Calculated properties

When Sn2CSi in P-4m2, tetragonal is calculated with PBE, the theoretical band-gap energy is 0.0 eV.
When SnO2 in C2221 is calculated with LDA, the mean atomic volume is 21 Å³ per atom. As measured, SnO2 (P42/mnm) has a volume of 11.92 Å³/atom (diffraction).
When ordered Ge0.5Si2.5N4 in F-43m, cubic is calculated with PBEsol, the a-axis lattice constant is 7.818 Å, the mass density is 4.519 g/cm³ and the average distance from each atom to its closest neighbor is 1.834 Å.
We ran PET-OMat-S (machine-learned potential) on CoNiAl2 in Cmmm, orthorhombic ((001) plane strained biaxially by +0.5%) and found that its mean atomic volume is 12 Å³ per atom.
We ran HSE06 on orthorhombic chromium(III) vanadate in Cmcm, orthorhombic (under uniaxial strain of -1.5% in the [001] direction) and found that its highest spin magnetic moment among all atomic sites is 2.852 μ_B. When unstrained CrVO4 (Cmcm) is measured, the ordered moment is 2.1 μB (powder, for Cr, 4.2 K, low-resolution neutron diffraction).
We ran PBEsol on HfWTi2O8 in Cmmm, orthorhombic (under uniaxial strain of -3% in the [100] direction) (remark: doubtful) and found that its mean atomic volume is 11 Å³ per atom.
We ran r2SCAN on HfFe2 in Fd-3m, cubic and found that its density of electronic states g(E) within roughly 0.2 eV on either side of the Fermi level is 0.481 states/eV per atom, its near-EF spin polarization is 3.34 % and its highest spin magnetic moment among all atomic sites is 2.320 μ_B.
We ran HSE06@PBE on a 2D slab of WSeTe (biaxial strain ε∥ = -1.2%) and found that its theoretical lowest direct band-gap energy E_dir is 1.794 eV.
When B2 AlPd in Pm-3m, cubic (under uniaxial strain of +0.8% in the [110] direction) is calculated with PBEsol, the mean atomic volume is 14 Å³ per atom.
We ran PBEsol on Sr3ZrHf2O9 in P4/mmm, tetragonal ((001) plane strained biaxially by +3%) and found that its mean atomic volume is 15 Å³ per atom.
We ran PBEsol on Cu2NiPbS4 in I-4 (-0.8% uniaxial strain along [001]) and found that its theoretical band-gap energy is 0.0 eV.
We ran LDA on Pt2CuAl in P4/mmm, tetragonal (under uniaxial strain of -1.5% in the [110] direction) and found that its average transverse strain is 0.497 %.
When YBiIn2O6 in P-3m1 (+4.5% biaxial strain in the (0001) plane) is calculated with PBEsol, the CBM effective mass is 0.61 m0.
We ran PBEsol on ordered Mg0.5Zn0.5O in C2, monoclinic and found that its ΔEf is -2.1 eV atom⁻¹.
When a sheet of HfPtSe4 is calculated with PBEsol, the ΔEf is -0.8 eV atom⁻¹.
We ran PET-OMat-S+D3(BJ) (machine-learned potential) on TiSn3S3Se5 in Pm, monoclinic and found that its lowest ω_opt(Γ) (< 0 if imaginary) is 27.71 cm⁻¹.
When a 2D slab of ordered In0.5Ga0.5Se (biaxial strain ε∥ = +4.8%) is calculated with HSE06@PBE, the theoretical lowest direct band-gap energy E_dir is 1.601 eV.
We ran revPBE on Ba2TiNbTe6 in P-3m1, trigonal (remark: doubtful) and found that its total DOS at the Fermi energy is 0.406 states/eV per atom.
We ran GFN1-xTB (tight binding) on ordered Ge0.375Si0.625 in Amm2, orthorhombic (-2.4% strain along [010], no Poisson relaxation) (remark: without LO-TO splitting) and found that its highest Γ-point phonon frequency is 450 cm⁻¹.
When ordered Zr0.25Ti0.75N in Cmmm, orthorhombic is calculated with r2SCAN, the longest Ti–X distance (X = first-shell neighbor) is 2.171 Å.
We ran r2SCAN on ordered InP0.5As0.5 in Pm, monoclinic and found that its Hill-averaged shear modulus GH is 31.49 GPa, its Young's modulus (Voigt–Reuss–Hill average) is 80.93 GPa, its Poisson's ratio (Voigt–Reuss–Hill average) is 0.285, its empirically estimated Vickers hardness is 4.754 GPa and its longitudinal wave speed cL in a polycrystal is 4.514 km/s.
When ordered In0.5Al0.5P in P3m1, trigonal is calculated with PBEsol, the bulk modulus B0 is 76 GPa.
We ran PET-OMat-S (machine-learned potential) on K2ZrWO6 in P4/mmm, tetragonal and found that its mean atomic volume is 14 Å³ per atom.
When cubic argentous oxide (P = 2 GPa) is calculated with HSEsol, the theoretical lowest direct band-gap energy E_dir is 1.169 eV. Experiment gives Ag2O (Pn-3m) at ambient pressure a band gap of 1.46 eV.